Calculated properties

Within optB88-vdW, Nb<sub>6</sub>GeSb (space group #200) (remark: doubtful: it includes the strain energy of another functional's geometry) is found to have an E<sub>form</sub> of -0.16 eV/atom. Within vdW-DF2, MoAu<sub>4</sub> (space group #87) is found to have an E<sub>form</sub> of 0.29 eV/atom. Zr<sub>3</sub>Pt<sub>2</sub>NiSi<sub>3</sub> (space group #156) was studied in DFT (r2SCAN), where its E<sub>form</sub> equals -1.04 eV/atom. Within hybrid DFT (HSE06), PdCaSe₂O₆ (space group C2/c) is found to have an E<sub>form</sub> of -1.33 eV/atom. Within MS-PBEl, CdYCu<sub>4</sub> (space group #216) is found to have an E<sub>form</sub> of -0.27 eV/atom. Na2LiWO3Cl3 (space group R3) was studied in DFT-LDA (remark: doubtful: it includes the strain energy of another functional's geometry), where its E<sub>form</sub> equals -2.14 eV/atom. Within MS-PBEl, CrNiSn (space group #216) (remark: not the ground state; doubtful) is found to have an E<sub>form</sub> of 0.06 eV/atom. Ru<sub>3</sub>Al<sub>5</sub> (space group #12) was studied in DFT (r2SCAN), where its E<sub>form</sub> equals -0.62 eV/atom. CuTi<sub>4</sub>Al<sub>5</sub> (space group #123) was studied in r2SCAN+SOC, where its E<sub>form</sub> equals -0.42 eV/atom. Within DFT (PBEsol), La<sub>3</sub>Li<sub>3</sub>Bi<sub>4</sub> (space group #220) is found to have an E<sub>form</sub> of -0.77 eV/atom. Within hybrid DFT (HSE06), LiAgPb<sub>2</sub>Te<sub>2</sub>F<sub>2</sub> (space group #115) is found to have an E<sub>form</sub> of -1.24 eV/atom. ZrMoN2 (space group P-6) was studied in DFT (r2SCAN), where its E<sub>form</sub> equals -1.21 eV/atom. Within DFT (r2SCAN), Sc3Ag2Cu (space group P-3m1) is found to have an E<sub>form</sub> of -0.27 eV/atom. In<sub>7</sub>GaN<sub>5</sub>As<sub>3</sub> (space group #156) was studied in DFT (r2SCAN), where its E<sub>form</sub> equals -0.06 eV/atom. Within DFT (PBEsol), Hf<sub>8</sub>Ru<sub>3</sub>Pd (space group #123) is found to have an E<sub>form</sub> of -0.46 eV/atom. Na<sub>2</sub>MgTiS<sub>4</sub> (space group #121) was studied in PET-MAD-S 1.6+D3(BJ) (machine-learned potential), where its E<sub>form</sub> equals -1.55 eV/atom. InAuSb (space group #216) was studied in RPA@r2SCAN, where its E<sub>form</sub> equals -0.03 eV/atom. Within PET-OMAD-S+D3(BJ) (machine-learned potential), In<sub>4</sub>S<sub>2</sub>Se<sub>3</sub>Te (space group #6) is found to have an E<sub>form</sub> of -0.47 eV/atom. Within hybrid DFT (HSE06), TaMoCo<sub>4</sub> (space group #164) (remark: doubtful) is found to have an E<sub>form</sub> of -0.01 eV/atom. Ta<sub>6</sub>W<sub>5</sub>Ru (space group #71) was studied in PET-OMat-S (machine-learned potential), where its E<sub>form</sub> equals -0.17 eV/atom. CuAg<sub>3</sub>Au<sub>3</sub>In<sub>5</sub> (space group #156) was studied in hybrid DFT (HSE06), where its E<sub>form</sub> equals -0.04 eV/atom. LiCdPS<sub>4</sub> (space group #82) was studied in DFT (PBEsol), where its E<sub>form</sub> equals -0.64 eV/atom. Within DFT (PBEsol), uranium monoarsenide (UAs) (space group #194) (started as wurtzite) is found to have an E<sub>form</sub> of -0.01 eV/atom. In experiments on UAs (Fm-3m), the formation enthalpy is -234.3 kJ/mol (298.15 K, National Bureau of Standards selected thermochemical value). Within MACE-MPA-0 (machine-learned potential), ordered AlP<sub>0.8</sub>As<sub>0.2</sub> (space group #166) is found to have an E<sub>form</sub> of -0.32 eV/atom.